DFT results

Cd2SSe (P4/nmm) by HSE => calculated band-gap energy 0.57 eV
strontium lanthanum gallate (SrLaGaO4) (I4mm), +1.5% equibiaxial strain in (110) by HSE06@PBE (remark: doubtful: the step to a band edge, which was taken from another method's bands, may not hold here) => calculated band-gap energy 5.29 eV
Hf2ZrGeO8 (P2/m), -1.5% equibiaxial strain in (001) by r²SCAN => calculated band-gap energy 3.29 eV
Mg2Zn4S3Te3 (P3m1) by GGA-PBE => calculated band-gap energy 0.71 eV
cubic BaTiO3 (Pm-3m) by GW (G0W0 from PBE) => calculated band-gap energy 3.05 eV [expt.: band gap = 3.41 eV (thermal gap from high-temperature equilibrium conductivity (above 600 C), conductivity minimum vs PO2)]
NiIBr, atomically thin sheet, strained +1% along both in-plane axes by GGA-PBEsol => calculated band-gap energy 0.23 eV
Ca3SO6 (Cmcm), at 2 GPa by HSE06@PBE => calculated band-gap energy 3.60 eV
Al2B2N3P (Pmm2) by GW (G0W0 from PBE) => calculated band-gap energy 1.99 eV
CdZnSe2 (P-3m1) by HSE => calculated band-gap energy 1.89 eV [expt.: CdZnSe2 (alloy, F-43m): band gap = 2.1 eV (experimental value quoted from Adachi's 2009 compilation)]
ZrSnS2Se2 (P3m1) by vdW-DF2 => calculated band-gap energy 0.25 eV
Al4P3As (P-4m2) by r²SCAN => calculated band-gap energy 1.72 eV
Sr2TiFeO6 (Fm-3m), +3% uniaxial strain along [110], other dimensions held by GGA-PBEsol => calculated band-gap energy 0.00 eV
Ge2SnN4 (Cc) by HSE06+D3(BJ)-ATM => calculated band-gap energy 2.23 eV
aurous bromide (AuBr) (I4_1/amd), pressure: 4 GPa by HSE => calculated band-gap energy 1.54 eV
GaAlNAs (P3m1) by HSEsol => calculated band-gap energy 0.00 eV
ZnIn2Te4 (I-4) by r²SCAN => calculated band-gap energy 1.36 eV [expt.: band gap = 1.4 eV (roughly, a direct gap, at an unstated temperature, by optical absorption)]
TiNbSi4 (F222) by WC => calculated band-gap energy 0.00 eV
Zn2SnGeO6 (R3) by HSE06@PBE => calculated band-gap energy 3.25 eV
BaSrZr2O6 (P4/mmm), +1% equibiaxial strain in (001) by HSE06@PBE => calculated band-gap energy 5.04 eV
AlBN2 (P3m1), at 10 GPa by HSE06@PBE => calculated band-gap energy 5.26 eV
GeSc2Se2Te2 (I-4m2), +0.8% equibiaxial strain in (001) by LDA (remark: doubtful: the gap is so narrow that the bands may be crossed or inverted) => calculated band-gap energy 0.13 eV
TiVSi4 (F222) by GGA-PBE => calculated band-gap energy 0.00 eV
IrRu (P4/mmm), on the lattice of IrMn by LDA => calculated band-gap energy 0.00 eV
In2GaAlN4 (Pc), +0.8% equibiaxial strain in (001) by HSE06@PBE => calculated band-gap energy 1.90 eV